{"formula": "monoclinic Na3YCl6", "sg": "P21/c", "xc": "r2SCAN+rVV10", "Pugh's ratio B/G": 2.10, "longitudinal wave velocity [km/s]": 4.01, "speed of sound (transverse waves) [km/s]": 2.16, "average sound velocity [km/s]": 2.42, "Debye temperature TD [K]": 248, "κ_min [W/m-K]": 0.55}
{"formula": "ZrV6Ge6", "sg": "P6/mmm", "xc": "r2SCAN", "remark": "metallic, and in good metals electrons carry most of the heat", "Pugh's ratio B/G": 1.40, "longitudinal wave velocity [km/s]": 6.66, "speed of sound (transverse waves) [km/s]": 4.03, "average sound velocity [km/s]": 4.45, "Debye temperature TD [K]": 539, "κ_min [W/m-K]": 1.4}
{"formula": "intermetallic Ti2MoRu", "sg": "#123", "xc": "r2SCAN", "remark": "metallic, and in good metals electrons carry most of the heat", "Pugh's ratio B/G": 2.61, "longitudinal wave velocity [km/s]": 6.17, "speed of sound (transverse waves) [km/s]": 3.11, "average sound velocity [km/s]": 3.49, "Debye temperature TD [K]": 421, "κ_min [W/m-K]": 1.1}
{"formula": "CaCoP2O7", "sg": "#2", "xc": "r2SCAN+U", "Pugh's ratio B/G": 1.88, "longitudinal wave velocity [km/s]": 6.10, "speed of sound (transverse waves) [km/s]": 3.40, "average sound velocity [km/s]": 3.78, "Debye temperature TD [K]": 500, "κ_min [W/m-K]": 1.4}
{"formula": "Ba2ZrO4", "sg": "Pbam", "xc": "r2SCAN", "Pugh's ratio B/G": 2.38, "longitudinal wave velocity [km/s]": 5.22, "speed of sound (transverse waves) [km/s]": 2.71, "average sound velocity [km/s]": 3.04, "Debye temperature TD [K]": 352, "κ_min [W/m-K]": 0.90}
{"formula": "NaZrS2", "sg": "R-3m", "xc": "r2SCAN", "remark": "metallic, and in good metals electrons carry most of the heat", "Pugh's ratio B/G": 1.57, "longitudinal wave velocity [km/s]": 5.67, "speed of sound (transverse waves) [km/s]": 3.33, "average sound velocity [km/s]": 3.69, "Debye temperature TD [K]": 406, "κ_min [W/m-K]": 0.94}
{"formula": "cubic perovskite LaCuO3", "xc": "r2SCAN", "Pugh's ratio B/G": 1.77, "longitudinal wave velocity [km/s]": 6.81, "speed of sound (transverse waves) [km/s]": 3.86, "average sound velocity [km/s]": 4.30, "Debye temperature TD [K]": 570, "κ_min [W/m-K]": 1.6}
{"formula": "Y8As3PS3", "sg": "#166", "xc": "r2SCAN", "remark": "metallic, and in good metals electrons carry most of the heat", "Pugh's ratio B/G": 1.54, "longitudinal wave velocity [km/s]": 5.54, "speed of sound (transverse waves) [km/s]": 3.27, "average sound velocity [km/s]": 3.63, "Debye temperature TD [K]": 374, "κ_min [W/m-K]": 0.81}
{"formula": "strontium silver germanide (SrAg5Ge2)", "sg": "#71", "xc": "r2SCAN", "remark": "metallic, and in good metals electrons carry most of the heat", "Pugh's ratio B/G": 3.07, "longitudinal wave velocity [km/s]": 3.63, "speed of sound (transverse waves) [km/s]": 1.73, "average sound velocity [km/s]": 1.95, "Debye temperature TD [K]": 211, "κ_min [W/m-K]": 0.52}
{"formula": "intermetallic MnPd4Au", "sg": "#65", "xc": "r2SCAN", "remark": "metallic, and in good metals electrons carry most of the heat", "Pugh's ratio B/G": 3.06, "longitudinal wave velocity [km/s]": 4.39, "speed of sound (transverse waves) [km/s]": 2.10, "average sound velocity [km/s]": 2.36, "Debye temperature TD [K]": 283, "κ_min [W/m-K]": 0.77}
{"formula": "intermetallic FeNi4Zn3", "sg": "#123", "xc": "r2SCAN", "remark": "metallic, and in good metals electrons carry most of the heat", "Pugh's ratio B/G": 2.70, "longitudinal wave velocity [km/s]": 5.31, "speed of sound (transverse waves) [km/s]": 2.64, "average sound velocity [km/s]": 2.96, "Debye temperature TD [K]": 391, "κ_min [W/m-K]": 1.2}
{"formula": "zinc zirconium titanium oxide (Zn4ZrTiO8)", "sg": "#12", "xc": "r2SCAN", "Pugh's ratio B/G": 2.69, "longitudinal wave velocity [km/s]": 6.72, "speed of sound (transverse waves) [km/s]": 3.35, "average sound velocity [km/s]": 3.76, "Debye temperature TD [K]": 499, "κ_min [W/m-K]": 1.5}
{"formula": "K2TeO2F4", "sg": "#87", "xc": "r2SCAN", "Pugh's ratio B/G": 2.23, "longitudinal wave velocity [km/s]": 2.94, "speed of sound (transverse waves) [km/s]": 1.56, "average sound velocity [km/s]": 1.74, "Debye temperature TD [K]": 201, "κ_min [W/m-K]": 0.51}
{"formula": "intermetallic Y4RuRh", "sg": "#15", "xc": "r2SCAN", "remark": "metallic, and in good metals electrons carry most of the heat", "Pugh's ratio B/G": 3.05, "longitudinal wave velocity [km/s]": 3.82, "speed of sound (transverse waves) [km/s]": 1.82, "average sound velocity [km/s]": 2.05, "Debye temperature TD [K]": 208, "κ_min [W/m-K]": 0.48}
{"formula": "intermetallic TiCr5Ga2", "sg": "#115", "xc": "r2SCAN", "remark": "metallic, and in good metals electrons carry most of the heat", "Pugh's ratio B/G": 1.28, "longitudinal wave velocity [km/s]": 5.51, "speed of sound (transverse waves) [km/s]": 3.41, "average sound velocity [km/s]": 3.76, "Debye temperature TD [K]": 460, "κ_min [W/m-K]": 1.2}
{"formula": "intermetallic Zr4TaRu5", "sg": "#123", "xc": "r2SCAN", "remark": "metallic, and in good metals electrons carry most of the heat", "Pugh's ratio B/G": 2.49, "longitudinal wave velocity [km/s]": 5.53, "speed of sound (transverse waves) [km/s]": 2.83, "average sound velocity [km/s]": 3.17, "Debye temperature TD [K]": 367, "κ_min [W/m-K]": 0.94}
{"formula": "(O2)PdF5", "sg": "#1", "xc": "r2SCAN+rVV10", "Pugh's ratio B/G": 1.82, "longitudinal wave velocity [km/s]": 3.56, "speed of sound (transverse waves) [km/s]": 2.00, "average sound velocity [km/s]": 2.23, "Debye temperature TD [K]": 285, "κ_min [W/m-K]": 0.78}
{"formula": "Li2SiO3", "sg": "#36", "xc": "r2SCAN", "Pugh's ratio B/G": 1.49, "longitudinal wave velocity [km/s]": 7.81, "speed of sound (transverse waves) [km/s]": 4.65, "average sound velocity [km/s]": 5.15, "Debye temperature TD [K]": 717, "κ_min [W/m-K]": 2.1}
{"formula": "intermetallic La4PtZn3", "sg": "#123", "xc": "r2SCAN", "remark": "metallic, and in good metals electrons carry most of the heat", "Pugh's ratio B/G": 2.72, "longitudinal wave velocity [km/s]": 3.35, "speed of sound (transverse waves) [km/s]": 1.67, "average sound velocity [km/s]": 1.87, "Debye temperature TD [K]": 188, "κ_min [W/m-K]": 0.42}
{"formula": "La2Pt6Si", "sg": "P-3m1", "xc": "r2SCAN", "remark": "metallic, and in good metals electrons carry most of the heat", "Pugh's ratio B/G": 3.22, "longitudinal wave velocity [km/s]": 3.92, "speed of sound (transverse waves) [km/s]": 1.84, "average sound velocity [km/s]": 2.07, "Debye temperature TD [K]": 232, "κ_min [W/m-K]": 0.60}
{"formula": "La9Sn3C2", "sg": "P-3m1", "xc": "r2SCAN", "remark": "metallic, and in good metals electrons carry most of the heat", "Pugh's ratio B/G": 1.65, "longitudinal wave velocity [km/s]": 3.64, "speed of sound (transverse waves) [km/s]": 2.11, "average sound velocity [km/s]": 2.34, "Debye temperature TD [K]": 225, "κ_min [W/m-K]": 0.46}
{"formula": "Ag2PSe5", "sg": "P1", "xc": "r2SCAN+rVV10", "remark": "metallic, and in good metals electrons carry most of the heat", "Pugh's ratio B/G": 2.28, "longitudinal wave velocity [km/s]": 2.95, "speed of sound (transverse waves) [km/s]": 1.55, "average sound velocity [km/s]": 1.74, "Debye temperature TD [K]": 178, "κ_min [W/m-K]": 0.40}
{"formula": "scandium magnesium palladium germanide (Sc3Mg3PdGe2)", "sg": "#189", "xc": "r2SCAN", "remark": "metallic, and in good metals electrons carry most of the heat", "Pugh's ratio B/G": 1.50, "longitudinal wave velocity [km/s]": 5.97, "speed of sound (transverse waves) [km/s]": 3.55, "average sound velocity [km/s]": 3.93, "Debye temperature TD [K]": 437, "κ_min [W/m-K]": 1.0}
{"formula": "Ti4N3S", "sg": "P63/mmc", "xc": "r2SCAN", "remark": "metallic, and in good metals electrons carry most of the heat", "Pugh's ratio B/G": 1.48, "longitudinal wave velocity [km/s]": 9.43, "speed of sound (transverse waves) [km/s]": 5.62, "average sound velocity [km/s]": 6.22, "Debye temperature TD [K]": 841, "κ_min [W/m-K]": 2.4}
{"formula": "intermetallic LaMg11Zn", "sg": "#12", "xc": "r2SCAN", "remark": "metallic, and in good metals electrons carry most of the heat", "Pugh's ratio B/G": 1.32, "longitudinal wave velocity [km/s]": 5.72, "speed of sound (transverse waves) [km/s]": 3.51, "average sound velocity [km/s]": 3.87, "Debye temperature TD [K]": 405, "κ_min [W/m-K]": 0.87}
{"formula": "MgHg2Cd2Te5", "sg": "I-4m2", "xc": "r2SCAN+rVV10", "Pugh's ratio B/G": 3.14, "longitudinal wave velocity [km/s]": 3.10, "speed of sound (transverse waves) [km/s]": 1.47, "average sound velocity [km/s]": 1.65, "Debye temperature TD [K]": 151, "κ_min [W/m-K]": 0.32}
{"formula": "C28H22CuN8O6", "sg": "#2", "xc": "r2SCAN+rVV10", "Pugh's ratio B/G": 2.32, "longitudinal wave velocity [km/s]": 4.32, "speed of sound (transverse waves) [km/s]": 2.26, "average sound velocity [km/s]": 2.53, "Debye temperature TD [K]": 358, "κ_min [W/m-K]": 1.1}
{"formula": "Sc5PdAg4", "sg": "P4/mmm", "xc": "r2SCAN", "remark": "metallic, and in good metals electrons carry most of the heat", "Pugh's ratio B/G": 2.71, "longitudinal wave velocity [km/s]": 4.66, "speed of sound (transverse waves) [km/s]": 2.32, "average sound velocity [km/s]": 2.60, "Debye temperature TD [K]": 288, "κ_min [W/m-K]": 0.71}
{"formula": "CuPO3F·2H2O", "sg": "#14", "xc": "r2SCAN+rVV10", "Pugh's ratio B/G": 2.08, "longitudinal wave velocity [km/s]": 4.51, "speed of sound (transverse waves) [km/s]": 2.44, "average sound velocity [km/s]": 2.73, "Debye temperature TD [K]": 377, "κ_min [W/m-K]": 1.1}
{"formula": "HfCu2Zn3", "sg": "P63/mmc", "xc": "r2SCAN", "remark": "metallic, and in good metals electrons carry most of the heat", "Pugh's ratio B/G": 2.53, "longitudinal wave velocity [km/s]": 4.47, "speed of sound (transverse waves) [km/s]": 2.28, "average sound velocity [km/s]": 2.55, "Debye temperature TD [K]": 312, "κ_min [W/m-K]": 0.85}
{"formula": "InNbO4", "sg": "C2/m", "xc": "r2SCAN", "Pugh's ratio B/G": 3.57, "longitudinal wave velocity [km/s]": 6.57, "speed of sound (transverse waves) [km/s]": 2.97, "average sound velocity [km/s]": 3.34, "Debye temperature TD [K]": 410, "κ_min [W/m-K]": 1.2}
{"formula": "Al2Si2O5(OH)4", "sg": "#1", "xc": "r2SCAN+rVV10", "Pugh's ratio B/G": 2.40, "longitudinal wave velocity [km/s]": 6.37, "speed of sound (transverse waves) [km/s]": 3.29, "average sound velocity [km/s]": 3.69, "Debye temperature TD [K]": 518, "κ_min [W/m-K]": 1.6, "lab value": "longitudinal speed of sound 5.51 km/s (kaolinite), transverse speed of sound 2.84 km/s (kaolinite), Debye temperature 500 K (powder, calorimetric, adiabatic calorimetry)"}